When BiRh3Mn2 (P-3m1, trigonal) is calculated with PBEsol+SOC, the DOS near EF (about ±0.2 eV) is 0.632 states/eV per atom, the maximum site-projected spin moment is 3.736 μB and the maximum on-site orbital magnetic moment (absolute value) is 0.022 μB.

When C22H14N2 (P21/c) is calculated with rVV10, the effective mass of electrons is 1.45 mₑ.

We ran DFT (PBEsol) on RhPdBaGe2 (C2, monoclinic) and found that its average volume per atom is 20.9 Å³ per atom.

We ran DFT (r2SCAN) on ZnLaCa (I4mm, tetragonal) (under uniaxial strain of +1.6% in the [100] direction) and found that its c is 13.61 Å, its mass per unit volume is 4.374 g/cm3, its mean nearest-neighbour distance is 3.180 Å, its smallest first-neighbour distance of zinc is 3.178 Å, its maximum first-shell Zn–neighbour separation r_max is 3.185 Å and its strain averaged over the two transverse directions is -0.384 %.

We ran HSEsol on Sn2Sc6As (P-62m, hexagonal) and found that its DOS near EF (about ±0.2 eV) is 0.643 states/eV per atom.

We ran MACE-MPA-0 (machine-learned potential) on V2Ti2C3N (R-3m, rhombohedral) and found that its arithmetic mean of the Voigt and Reuss shear moduli is 188.1 GPa, its E_Hill is 467.8 GPa, its elastic stiffness c11 is 543.8 GPa, its elastic stiffness c12 is 167.6 GPa, its elastic stiffness c13 is 201.8 GPa and its elastic stiffness c33 is 504.5 GPa. Experimentally, V2Ti2C3N (alloy, Fm-3m) has a Young's modulus of 450 GPa (sound velocity).

We ran M08-HX on CsTlSe (P4/nmm) and found that its calculated energy gap is 3.49 eV.

When Al8Ag2Ni3Rh3 (P4/mmm, tetragonal) (in the unit cell of Rh3Ni3Cu2Al8) is calculated with HSEsol, the DOS near EF (about ±0.4 eV) is 0.276 states/eV per atom.